{"formula": "cubic perovskite PbZrO₃", "xc": "r²SCAN", "electron band mass [mₑ]": 0.29}
{"formula": "ThRu₂", "sg": "Fd3̄m", "case": "+1% biaxial strain in the (001) plane", "xc": "CHGNet 0.3.0 (machine-learned potential)", "lowest optical-branch frequency at the BZ center (negative for an imaginary mode) [cm⁻¹]": -82.08}
{"formula": "WGeO₄", "sg": "Pnna", "case": "-0.5% biaxial strain in the (010) plane", "xc": "PET-OMAD-S (machine-learned potential)", "average volume per atom [Å3/atom]": 13}
{"formula": "ordered In₀.₅Al₀.₅Sb", "sg": "Cm", "case": "+2% uniaxial strain along [010], other dimensions held", "xc": "PBEsol", "mean nearest-neighbour distance [angstrom]": 2.892, "shortest Sb–neighbor distance in the first coordination shell [angstrom]": 2.828, "longest Sb–X distance (X = first-shell neighbor) [angstrom]": 3.097}
{"formula": "Ga₃Te₂Se", "case": "2D form, +1.5% biaxial strain in its plane", "xc": "PBE", "mean nearest-neighbour distance [angstrom]": 2.554, "height difference Δz between the highest and lowest atoms [angstrom]": 5.250, "shortest Se–neighbor distance in the first coordination shell [angstrom]": 2.492, "longest Se–X distance (X = first-shell neighbor) [angstrom]": 2.574}
{"formula": "Ta₅NbC₆", "sg": "P3̄m1", "xc": "PET-MAD-S 1.6 (machine-learned potential)", "formation enthalpy [eV per atom]": -0.7}
{"formula": "MnCoNi₆", "sg": "P4/mmm", "case": "-1.5% uniaxial strain along [001]", "xc": "SevenNet-l3i5 (machine-learned potential)", "average volume per atom [Å3/atom]": 11}
{"formula": "InGa₄AlN₆", "sg": "Cm", "xc": "PET-OMat-S (machine-learned potential)", "average volume per atom [Å3/atom]": 12}
{"formula": "MgZnPF", "sg": "P-6m2", "xc": "HSE06", "calculated band gap E_g [eV]": 1.1}
{"formula": "Cr₃TaCN₃", "sg": "P3m1", "case": "+1.6% uniaxial strain along [0001]", "xc": "PBEsol", "average lateral strain [%]": -0.400}
{"formula": "ordered Ti₀.₅Hf₀.₅Se₂", "sg": "P3̄m1", "case": "on the lattice of TiPtSe4", "xc": "LDA (VWN)", "remark": "doubtful", "average DOS within approximately ±0.2 eV of the Fermi level [states/eV per atom]": 0.236}
{"formula": "MoW3S8", "case": "sheet", "xc": "PBEsol", "electron band mass [mₑ]": 0.39}
{"formula": "Nb₇MoN₈", "sg": "Pmm2", "case": "+0.8% biaxial strain in the (010) plane", "xc": "r²SCAN", "average volume per atom [Å3/atom]": 11}
{"formula": "Cu3Mg3P4", "sg": "P-43m", "xc": "PBEsol", "average DOS within approximately ±0.2 eV of the Fermi level [states/eV per atom]": 0.515}
{"formula": "ordered Cd₀.₇₅Zn₀.₂₅S", "sg": "P4̄3m", "case": "-0.5% biaxial strain in the (001) plane", "xc": "PBEsol", "mass density [g/cm3]": 4.763, "mean nearest-neighbour distance [angstrom]": 2.404, "shortest Zn–neighbor distance in the first coordination shell [angstrom]": 2.338, "longest Zn–X distance (X = first-shell neighbor) [angstrom]": 2.338, "(001) out-of-plane strain [%]": 0.701}
{"formula": "M-type YTaO₄", "xc": "LDA", "remark": "doubtful: it includes the strain energy of another functional's geometry", "energy per atom referenced to the P4̄m2 structure [meV/atom]": -186.6}
{"formula": "Sr₂TiPbO₆", "sg": "P4/mmm", "xc": "PBEsol", "electron band mass [mₑ]": 0.21}
{"formula": "CdSnSi₂O₆", "sg": "C2/c", "case": "+2.4% biaxial strain in the (001) plane, other dimensions held", "xc": "HSE06@PBE", "calculated band gap E_g [eV]": 3.9}
{"formula": "ordered SnSe₀.₂₅Te₀.₇₅", "sg": "R3̄m", "xc": "LAK", "calculated band gap E_g [eV]": 0.0}
{"formula": "TiMoAl", "sg": "P3m1", "xc": "PBE", "average volume per atom [Å3/atom]": 16}
{"formula": "Cd₃HgSTe₃", "sg": "Pm", "case": "-0.5% biaxial strain in the (100) plane", "xc": "RPBE", "total energy per atom referenced to zero strain [meV/atom]": 0.385, "⟨σ_∥⟩ (tension positive) [GPa]": -0.349}
{"formula": "GaAlO₃", "sg": "R3c", "case": "+2.4% biaxial strain in the (0001) plane", "observed": "GaAlO3 (alloy, R-3c): band gap = 6.45 eV (film, XPS energy-loss onset)", "xc": "PBE0@PBE", "calculated band gap E_g [eV]": 5.9}
{"formula": "CoPtAl₂", "sg": "P4/mmm", "case": "-1% biaxial strain in the (001) plane", "xc": "PBE", "average DOS within approximately ±0.2 eV of the Fermi level [states/eV per atom]": 0.346, "avg. Fermi velocity v_F [10⁵ m/s]": 6.424, "spin polarization around the Fermi energy [%]": 17.22, "largest local magnetic moment (spin contribution) [Bohr magnetons]": 0.793, "total energy per atom referenced to zero strain [meV/atom]": 1.569, "⟨σ_∥⟩ (tension positive) [GPa]": -1.803}
{"formula": "hexagonal close-packed Zr", "case": "-1.5% biaxial strain in the (10-10) plane", "xc": "PW91+SOC", "remark": "doubtful", "avg. Fermi velocity v_F [10⁵ m/s]": 2.872}